First-principles data

Bi2Te3 [R3m], nanosheet, 3 layers | HSE06+D3 | computed bandgap energy: 0.90 eV; vs observed: Bi2Te3 (R-3m): band gap = 0.1 eV (film, 2 layers, Scanning tunnelling spectroscopy)
(010)-oriented VBaS3 surface [Cmc2_1], 11.4 Å film | PBEsol | DOS within ~0.2 eV of E_F: 0.641 states/eV per atom | spin polarization near the Fermi level: 68.80 % | maximum spin magnetic moment on a single atom: 0.671 μB
MoP [P3m1], Lu-on-Mo substitution, 1 in 18 | r²SCAN+rVV10+SOC | DOS within ~0.4 eV of E_F: 0.402 states/eV per atom
Ag12CuAu [Cmmm] | r²SCAN | volumetric mass density: 10.89 g/cm^3 | mean NN distance: 2.856 angstrom | lattice parameter a: 4.072 angstrom | lattice parameter b: 28.56 angstrom | lattice parameter c: 4.076 angstrom | mean bond length at the Cu site for 12-fold coordination: 2.843 angstrom
Al3MnZr3Si2 [P-62m] | PBEsol | DOS within ~0.4 eV of E_F: 0.589 states/eV per atom
WRu3 [I4/mmm], (100) surface, 9.5 Å film | optB88-vdW (remark: doubtful: it includes the strain energy of another functional's geometry) | surface energy σ: 3.24 J m⁻²
(101)-oriented Ga4CuAg surface [P4/mmm], 3.4 Å film | HSE06 (remark: doubtful: it includes the strain energy of another functional's geometry) | surface energy σ: 0.67 J m⁻²
(10-10)-oriented RhLiRb2Br6 surface [P-3m1], 6.3 Å film | HSE06 | mean NN distance: 2.703 angstrom | vertical distance between the film's topmost and bottommost nuclei: 3.948 angstrom | separation of the closest pair of atoms: 2.496 angstrom
Al3Zn4La2Si [C222] | r²SCAN | DOS within ~0.4 eV of E_F: 0.262 states/eV per atom
NaKTeBr6 [P312], neutral Br vacancy defect, 27-atom cell | PBEsol | computed widest gap in the density of states around E_F: 1.164 eV | computed E_LUMO − E_HOMO: 0.551 eV
GaCu2Mn [P4/mmm], Sn-on-Ga substitution, 1 in 8 | r²SCAN | substitution energy: 0.66 eV
scheelite-type BaWO4 [I41/a], Ir substituting for W, 1 in 4 | mBEEF | total magnetization of the cell: 1 μB | maximum spin magnetic moment on a single atom: 0.419 μB
TiVCN [R3m], P-on-N substitution (next to 6 Ti), 1 in 8 | optPBE-vdW | DOS within ~0.4 eV of E_F: 0.521 states/eV per atom
SnSiGe2 [P-4m2], Ga substituting for Si (site 2 of 2), 1 in 6 | r²SCAN | substitution energy: -0.15 eV
BiBO3 [P2_1/c], As-on-Bi substitution, 1 in 8 | DSH | computed widest gap in the density of states around E_F: 5.524 eV | computed E_LUMO − E_HOMO: 5.524 eV
ZrHf2C2N [P3m1] | PBEsol | B_0: 255 GPa
Zr2HfS4Se2 [P3m1], Lu-on-Hf substitution, 1 in 4 | PET-OMat-S+D3(BJ) (machine-learned potential) | substitution energy: 0.05 eV
GaIn2Ag3Se6 [C2], neutral Se vacancy defect (site 3 of 6), 24-atom cell, from the pure elements | PBEsol | defect formation energy: 2.20 eV
Al3Cu2Ni [P4/mmm] | PBEsol | DOS within ~0.4 eV of E_F: 0.232 states/eV per atom
(010)-oriented Sn2VBaF8 surface [P-1], 5.5 Å film | HISS | computed bandgap energy: 3.21 eV
(10-10)-oriented GaCu2Zr surface [P6_3/mmc], 3.6 Å film | HSE06 | workfunction: 3.60 eV
(11-20)-oriented Cu7Ag2 surface [P-31m], 9.1 Å film | PBEsol | workfunction: 4.61 eV
CoRu4Mo [P-6m2] | PBEsol | magnetic moment: 0.20 Bohr magnetons per atom
ordered Cd0.8Zn0.2S [Imm2] | HSE06 | atomic volume: 24.3 Å³ per atom